DFT results

TaCsN₂O₈ in C2/m, no. 12
functional: DFT-PBEsol
calculated smallest direct gap: 1.804 eV

C₆H₁₄Cl₂N₂O₂Zn in P1̄, no. 2
functional: vdW-DF-cx+U
calculated smallest direct gap: 4.195 eV

Sn₂ZrS₄Se₂ in C2/m, no. 12
functional: HSE06+D3
calculated smallest direct gap: 1.386 eV

ZrLaNO₂ in Pmma, no. 51
functional: DFT-PBEsol
calculated smallest direct gap: 1.310 eV
experiment: ZrLaNO2 (Pnma): band gap = 2.8 eV

ZrSiC2 in Pmc21
functional: hybrid DFT (HSE06)
calculated smallest direct gap: 0.855 eV

beta-Ga2Se3 in Cc, +1% uniaxial strain along [010], other dimensions held
functional: M05-2X
calculated smallest direct gap: 4.685 eV
experiment: unstrained Ga2Se3 (β, Cc): band gap = 1.98 eV (300 K, electrical)

sulfurous anhydride (SO₂) in P2₁, no. 4
functional: rev-vdW-DF2
calculated smallest direct gap: 2.893 eV

SnSe in I4/m, at 2 GPa
functional: hybrid DFT (HSE06)
calculated smallest direct gap: 1.462 eV
experiment: SnSe (orthorhombic, Pnma) at ambient pressure: smallest direct gap = 1.2 eV (300 K)

VNbRb₂S₄ in P6̄m2, no. 187
functional: r²SCAN0
calculated smallest direct gap: 1.272 eV

Bi₂Ag₃Na₃ in R3̄m, no. 166
functional: hybrid DFT (HSE06)
calculated smallest direct gap: 0.843 eV
median energy of the optical transitions: 2.336 eV

ReSTe in F4̄3m, no. 216, +3% biaxial strain in the (111) plane
functional: hybrid DFT (HSE06)
remark: doubtful: the gap is so narrow that the bands may be crossed or inverted
calculated smallest direct gap: 0.745 eV

Ag7Zr6F31 in R-3, +0.5% uniaxial strain along [11-20]
functional: DFT (r2SCAN)
calculated smallest direct gap: 3.303 eV

Al₃Ga₄As₇ in R3, no. 146, at 2 GPa
functional: B3LYP
remark: doubtful: the result may owe much to the strain of another method's geometry
calculated smallest direct gap: 2.490 eV

Rb₄Te₃Se in Pm, no. 6, +3% biaxial strain in the (001) plane, other dimensions held
functional: M08-HX
calculated smallest direct gap: 3.958 eV

C6H2B2Cl2Se4 in P-1
functional: HSE06+D3(BJ)
calculated smallest direct gap: 3.923 eV

C6Al2Cl10N2S4 in P-1, at 3 GPa
functional: HSE06+D3
calculated smallest direct gap: 1.589 eV

C8H7ClO2Ru in P-1
functional: HSE06+D3
calculated smallest direct gap: 4.107 eV

C₇H₉NO₂S in P1, no. 1, at 2 GPa
functional: GW (G₀W₀@PBE)
calculated smallest direct gap: 6.198 eV

Pb₃SeTe₂ in Immm, no. 71
functional: TASK
calculated smallest direct gap: 1.529 eV

C3H9ClPb in P21/m, at 4 GPa
functional: MN12-SX
calculated smallest direct gap: 5.153 eV

C₆H₈B₂Te₄ in P1̄, no. 2
functional: GLLB-SC
calculated smallest direct gap: 2.757 eV

Al₄Te₃S₃ in Cm, no. 8
functional: TASK
calculated smallest direct gap: 3.646 eV

Ga₂CdZnCu₂S₆ in P1, no. 1, -2.4% biaxial strain in the (001) plane
functional: DD-RSH-CAM
calculated smallest direct gap: 2.252 eV

SnBr₃ in R3̄, no. 148
functional: HSE06+D3
calculated smallest direct gap: 3.301 eV

Li₃NaH₄Se₄ in P2, no. 3
functional: MS2
calculated smallest direct gap: 3.368 eV

SnPbMgTe₃ in P3m1, no. 156
functional: hybrid DFT (HSE06)
calculated smallest direct gap: 0.949 eV

zirconium(IV) molybdate (ZrMo₂O₈) in P3̄m1, no. 164, at 4.5 GPa
functional: SCAN+rVV10
calculated smallest direct gap: 3.534 eV

CaNa2Se2 in P-3m1
functional: r²SCAN+D3(BJ)
calculated smallest direct gap: 3.051 eV

Hg₄Cd₂S₃Se₃ in P3m1, no. 156, +2.4% biaxial strain in the (0001) plane
functional: r²SCAN0
calculated smallest direct gap: 1.173 eV

Sc2Se3 in Immm
functional: hybrid DFT (HSE06)
calculated smallest direct gap: 1.324 eV
experiment: Sc2Se3 (Fddd): band gap = 2.13 eV

thortveitite-type scandium digermanate, at 3 GPa
functional: r²SCAN50
calculated smallest direct gap: 9.963 eV
median energy of the optical transitions: 14.77 eV

Ga₄NPAs₂ in P4̄m2, no. 115
functional: DFT-PBEsol
remark: doubtful: the gap is so narrow that the bands may be crossed or inverted
calculated smallest direct gap: 0.027 eV